Calculated properties

Formula	Symmetry	System	Theory	Remark	Result	expt.
SrNb2O6	P-31m	-2.4% biaxial strain in the (0001) plane	DFT (PBEsol)	-	calculated E_g (direct) 3.776 eV	unstrained SrNb2O6 (P21/c): band gap = 4.18 eV (powder, UV-vis diffuse reflectance absorption edge)
Ag2CuInS4	I-42m	-	DFT (r2SCAN)	-	enthalpy of formation -0.3 eV atom⁻¹	-
monoclinic AgCu2Ru	No. 10	-	hybrid DFT (HSE06)	doubtful: it includes the strain energy of another functional's geometry	enthalpy of formation 0.3 eV atom⁻¹	-
In3Ga3PAs5	R3	-1% uniaxial strain along [0001]	MACE-MPA-0 (machine-learned potential)	-	volume 26 Å3/atom	-
tetragonal HfMgTe4Tl2	No. 132	-	PET-OMAD-S (machine-learned potential)	-	volume 30 Å3/atom	-
tetragonal Ni6PTi	No. 123	-	DFT (r2SCAN)	-	enthalpy of formation -0.4 eV atom⁻¹	-
monoclinic Co3Ru7	No. 12	-	PET-OMat-S (machine-learned potential)	-	bulk modulus B 266 GPa	-
Fe2MnPdNi4	P4/mmm	-	DFT-LDA	without LO-TO splitting	highest Γ-point phonon frequency 288 cm⁻¹	-
trigonal Co4Ni3Pd3	No. 156	-	PBEsol+DMFT	-	largest long-lived d-shell local moment in the paramagnetic state 1.448 μB; max. instantaneous d moment 1.836 μB; quasiparticle mass renormalisation 2.967	-
tetragonal N3Ti2Zr	No. 139	-2.25% uniaxial strain along [110]	DFT (r2SCAN)	-	mean transverse normal strain 0.478 %	-
orthorhombic Ba2CdO3	No. 62	-	hybrid DFT (HSE06)	-	calculated band gap 3.2 eV	-
tetragonal FeNi6Pd	No. 123	-	DFT-LDA	-	local orbital moment on the most magnetic species 0.056 μB; Poisson's ratio (Voigt–Reuss–Hill average) 0.314; polycrystalline P-wave velocity 6.218 km s⁻¹; transverse sound velocity v_t of the polycrystalline aggregate 3.236 km s⁻¹; Θ_D (elastic) 489.3 K	-